formula; space group; system; observed; functional; remark; result
orthorhombic Ba2In2O5; -; gap: G0W0, wavelength: 589, thickness: 500; -; an independent-particle absorption spectrum (r²SCAN, shifted to G0W0's gap); -; "calculated height of the onset of absorption above the band gap 0.80 eV; refractive index at 589 nm 2.01; birefringence at 589 nm 0.086"
wolframite-type ScNbO4; -; gap: G0W0, wavelength: 589, thickness: 500; -; an independent-particle absorption spectrum (r²SCAN, shifted to G0W0's gap); -; "calculated height of the onset of absorption above the band gap 0.10 eV; refractive index at 589 nm 2.17; birefringence at 589 nm 0.111"
beta-K2SO4-type Tl2SeO4; -; gap: G0W0, wavelength: 589, thickness: 500; refractive index = 1.964 (at 589 nm, greatest principal value); an independent-particle absorption spectrum (r²SCAN+rVV10, shifted to G0W0's gap); -; "calculated height of the onset of absorption above the band gap 0.01 eV; refractive index at 589 nm 1.98; birefringence at 589 nm 0.034"
monoclinic Ti16Sn8O47Se; Cm; gap: own, wavelength: 589, thickness: 500; -; r2SCAN; -; "calculated height of the onset of absorption above the band gap 0.58 eV; calculated Kane energy of the transition across the least direct gap 0.01 eV; refractive index at 589 nm 2.51; birefringence at 589 nm 0.197"
tetragonal Cs2MnF4; I4/mmm; gap: HSE06, wavelength: 589, thickness: 500; -; an independent-particle absorption spectrum (r²SCAN+U, shifted to HSE06's gap); -; "calculated height of the onset of absorption above the band gap 1.16 eV; refractive index at 589 nm 1.56; birefringence at 589 nm 0.001"
hexagonal BaSn3O4; P-62c; gap: G0W0, wavelength: 589, thickness: 500; -; an independent-particle absorption spectrum (r²SCAN+rVV10, shifted to G0W0's gap); -; "calculated height of the onset of absorption above the band gap 0.01 eV; refractive index at 589 nm 2.40; birefringence at 589 nm 0.078"
Li3UO4; I4/mmm; gap: HSE06, wavelength: 589, thickness: 500; -; an independent-particle absorption spectrum (r²SCAN, shifted to HSE06's gap); -; "calculated height of the onset of absorption above the band gap 0.60 eV; refractive index at 589 nm 1.93; birefringence at 589 nm 0.103"
orthorhombic PrOS; Cmce; gap: HSE06, wavelength: 589, thickness: 500; -; an independent-particle absorption spectrum (r²SCAN, shifted to HSE06's gap); 4f levels left out; "calculated height of the onset of absorption above the band gap 0.73 eV; refractive index at 589 nm 2.37; birefringence at 589 nm 0.273"
orthorhombic HgZn3Te4; Pmn21; gap: HSE06, wavelength: 589, thickness: 500; -; an independent-particle absorption spectrum (r²SCAN, shifted to HSE06's gap); -; "calculated height of the onset of absorption above the band gap 0.08 eV; refractive index at 589 nm 3.21; birefringence at 589 nm 0.087"
TlInS2-III; P63/mmc; gap: HSE06, wavelength: 589, thickness: 500; TlInS2 (C2/c): refractive index = 2.58 (at 1100 nm, in the basal plane, 300 K, reflection and transmission); an independent-particle absorption spectrum (r²SCAN+rVV10, shifted to HSE06's gap); -; "calculated height of the onset of absorption above the band gap 1.23 eV; refractive index at 589 nm 3.38; birefringence at 589 nm 0.575"
orthorhombic Hf2TiO6; Pbcn; gap: HSE06, wavelength: 589, thickness: 500; -; an independent-particle absorption spectrum (r²SCAN, shifted to HSE06's gap); -; "calculated height of the onset of absorption above the band gap 0.06 eV; refractive index at 589 nm 2.18; birefringence at 589 nm 0.088"
orthorhombic Ag7CuCr8Hf8S32; Fmm2; gap: HSE06, wavelength: 589, thickness: 500; -; an independent-particle absorption spectrum (r²SCAN, shifted to HSE06's gap); -; "calculated height of the onset of absorption above the band gap 0.12 eV; refractive index at 589 nm 3.40; birefringence at 589 nm 0.178"
tetragonal ZrOS; P4/nmm; gap: HSE06, wavelength: 589, thickness: 500; -; an independent-particle absorption spectrum (r²SCAN, shifted to HSE06's gap); -; "calculated height of the onset of absorption above the band gap 0.81 eV; refractive index at 589 nm 3.20; birefringence at 589 nm 0.111"
Mg4CdTe5; I-4; gap: HSE06, wavelength: 589, thickness: 500; -; an independent-particle absorption spectrum (r²SCAN, shifted to HSE06's gap); -; "calculated height of the onset of absorption above the band gap 0.03 eV; refractive index at 589 nm 2.50; birefringence at 589 nm 0.000"
bixbyite In2O3; Ia-3; gap: HSE06, wavelength: 589, thickness: 500; refractive index = 2.08 (cubic, Tl2O3 type, at 589.3 nm); an independent-particle absorption spectrum (r²SCAN, shifted to HSE06's gap); -; "calculated height of the onset of absorption above the band gap 0.76 eV; refractive index at 589 nm 2.05; birefringence at 589 nm 0.000"
tetragonal CdZnTe2; I-42d; gap: HSE06, wavelength: 589, thickness: 500; -; an independent-particle absorption spectrum (r²SCAN, shifted to HSE06's gap); -; "calculated height of the onset of absorption above the band gap 0.04 eV; refractive index at 589 nm 3.07; birefringence at 589 nm 0.022"
rhombohedral BaC2O2N2; R-3c; gap: HSE06, wavelength: 589, thickness: 500; -; an independent-particle absorption spectrum (r²SCAN+rVV10, shifted to HSE06's gap); -; "calculated height of the onset of absorption above the band gap 0.04 eV; refractive index at 589 nm 1.82; birefringence at 589 nm 0.313"
tetragonal Ba3Ga2O6; I4/mmm; gap: HSE06, wavelength: 589, thickness: 500; -; an independent-particle absorption spectrum (r²SCAN, shifted to HSE06's gap); -; "calculated height of the onset of absorption above the band gap 0.53 eV; refractive index at 589 nm 2.04; birefringence at 589 nm 0.079"
AgZn2BO4; I-42m; gap: HSE06, wavelength: 589, thickness: 500; -; an independent-particle absorption spectrum (r²SCAN, shifted to HSE06's gap); -; "calculated height of the onset of absorption above the band gap 1.01 eV; refractive index at 589 nm 2.03; birefringence at 589 nm 0.040"
n = 2 Ruddlesden–Popper Sr3Ti2O7; -; gap: HSE06, wavelength: 589, thickness: 500; -; an independent-particle absorption spectrum (r²SCAN, shifted to HSE06's gap); -; "calculated height of the onset of absorption above the band gap 0.35 eV; refractive index at 589 nm 2.18; birefringence at 589 nm 0.028"
trigonal Hf2(CN2)N2; P-3m1; gap: HSE06, wavelength: 589, thickness: 500; -; an independent-particle absorption spectrum (r²SCAN, shifted to HSE06's gap); -; "calculated height of the onset of absorption above the band gap 0.68 eV; refractive index at 589 nm 2.47; birefringence at 589 nm 0.386"
tetragonal MnGa2Se4; I-4; gap: HSE06, wavelength: 589, thickness: 500; -; an independent-particle absorption spectrum (r²SCAN, shifted to HSE06's gap); -; "calculated height of the onset of absorption above the band gap 0.08 eV; refractive index at 589 nm 2.70; birefringence at 589 nm 0.009"